| Compound | Space group | System | Theory | Remark | Result | measured |
|---|---|---|---|---|---|---|
| MoAl₅ | R32 | - | rev-vdW-DF2 | - | density of states within about 0.2 eV of the Fermi energy 0.263 states/eV per atom | - |
| MgZr₃P | Pm3̄m | - | DFT-PBEsol | - | density of states within about 0.2 eV of the Fermi energy 0.667 states/eV per atom; Hill shear modulus 54.14 GPa; E_Hill 137.7 GPa; elastic stiffness c11 247.8 GPa; elastic stiffness c12 26.89 GPa; elastic stiffness c44 32.12 GPa | - |
| Mn₂B | I4/mcm | - | DFT (LDA) | - | density of states within about 0.2 eV of the Fermi energy 0.781 states/eV per atom | - |
| Ba₄Co₂AuZn | P6̄m2 | lattice fixed to that of Ba₄Rh₂AuZn | r²SCAN+rVV10 | doubtful: the cell isn't fully relaxed | density of states within about 0.2 eV of the Fermi energy 1.017 states/eV per atom; spin polarization P close to the Fermi level -39.97 %; maximum local spin moment 1.865 μB | - |
| VPt₂Se₃Te₃ | P3m1 | - | r²SCAN+D3(BJ) | - | density of states within about 0.2 eV of the Fermi energy 0.393 states/eV per atom; spin polarization P close to the Fermi level 56.14 %; maximum local spin moment 1.953 μB | - |
| Hf4B2GeZn | P-6m2 | - | WC | - | density of states within about 0.2 eV of the Fermi energy 0.606 states/eV per atom | - |
| RhAl₂Cu₂ | P4/m | - | mBEEF | doubtful: it relaxed to a cell whose proportions differ from the given one's by over 8% | density of states within about 0.2 eV of the Fermi energy 0.291 states/eV per atom | - |
| TaNb₂Mo₃ | P2/m | -0.5% equibiaxial strain in (001) | DFT-r2SCAN | - | density of states within about 0.2 eV of the Fermi energy 0.649 states/eV per atom; E(ε) − E(0) 0.734 meV per atom; average of the two in-plane principal stresses (tension taken as positive) -1.120 GPa | - |
| Hf₂TiTe₆ | C2/m | +2% equibiaxial strain in (100) | HSE06+D3(BJ) | - | density of states within about 0.2 eV of the Fermi energy 0.131 states/eV per atom | - |
| IrCoAl₂ | P4/mmm | +1% equibiaxial strain in (001) | DFT-r2SCAN | - | density of states within about 0.2 eV of the Fermi energy 0.203 states/eV per atom; avg. Fermi velocity vF 6.615 10⁵ m/s; spin polarization P close to the Fermi level 33.22 %; maximum local spin moment 0.646 μB; E(ε) − E(0) 3.051 meV per atom; average of the two in-plane principal stresses (tension taken as positive) 4.021 GPa | - |
| Heusler MnCo₂Ge | - | - | DFT-PBEsol | - | density of states within about 0.2 eV of the Fermi energy 0.316 states/eV per atom; avg. Fermi velocity vF 5.079 10⁵ m/s; spin polarization P close to the Fermi level 97.00 %; maximum local spin moment 2.993 μB | ordered moment = 3.25 μB (for Mn, XMCD) |
| Co₂CuIn | P4/mmm | - | SCAN | - | density of states within about 0.2 eV of the Fermi energy 0.482 states/eV per atom; spin polarization P close to the Fermi level -36.36 %; maximum local spin moment 1.675 μB | - |
| TaPdTe₄ | Cm | +1% equibiaxial strain in (100) | r²SCAN+rVV10 | - | density of states within about 0.2 eV of the Fermi energy 0.529 states/eV per atom; E(ε) − E(0) 1.503 meV per atom; average of the two in-plane principal stresses (tension taken as positive) 0.929 GPa | - |
| 6R-TaS2 | R3m | -1.6% uniaxial strain along [1-100] | DFT (LDA) | - | density of states within about 0.2 eV of the Fermi energy 0.565 states/eV per atom | - |
| W5Cu | C2/m | - | DFT-HSE06 | - | density of states within about 0.2 eV of the Fermi energy 0.374 states/eV per atom | - |
| V₂GaC | P6₃/mmc | +2.4% equibiaxial strain in (101̄0) | HSEsol | - | density of states within about 0.2 eV of the Fermi energy 0.421 states/eV per atom; E(ε) − E(0) 17.83 meV per atom; average of the two in-plane principal stresses (tension taken as positive) 9.904 GPa | - |
| PdPt₃In₄ | Im3̄m | +1.5% [110] uniaxial strain | r²SCAN+SOC | - | density of states within about 0.2 eV of the Fermi energy 0.327 states/eV per atom | - |
| Hg₄SSeTe₂ | C2/m | - | vdW-DF2 | - | density of states within about 0.2 eV of the Fermi energy 0.671 states/eV per atom | - |
| SnPt₂S₂Se₄ | P3m1 | +2.4% [11̄00] uniaxial strain | r²SCAN+D3(BJ) | doubtful: the average over energy may be far from the value at the Fermi level itself, and can even change the other way | density of states within about 0.2 eV of the Fermi energy 0.098 states/eV per atom | - |
| Sr3Zn2Sn2 | Immm | -1.5% biaxial strain in the (001) plane | DFT-PBEsol | - | density of states within about 0.2 eV of the Fermi energy 0.542 states/eV per atom; E(ε) − E(0) 3.672 meV per atom; average of the two in-plane principal stresses (tension taken as positive) -1.149 GPa | - |
| PuGa₂ | P6/mmm | +1.5% equibiaxial strain in (112̄0) | DFT-PBEsol | - | density of states within about 0.2 eV of the Fermi energy 2.071 states/eV per atom; avg. Fermi velocity vF 1.378 10⁵ m/s; spin polarization P close to the Fermi level 70.38 %; maximum local spin moment 5.237 μB; E(ε) − E(0) 3.026 meV per atom; average of the two in-plane principal stresses (tension taken as positive) 1.974 GPa | - |
| AgAu₅P | P4/mmm | - | OFR2 | - | density of states within about 0.2 eV of the Fermi energy 0.328 states/eV per atom | - |
| Pt6SiSb | P4/mmm | - | TM | - | density of states within about 0.2 eV of the Fermi energy 0.600 states/eV per atom | - |
| Zr2AgNiCu2In2 | P-4m2 | - | DFT (LDA) | - | density of states within about 0.2 eV of the Fermi energy 0.262 states/eV per atom | - |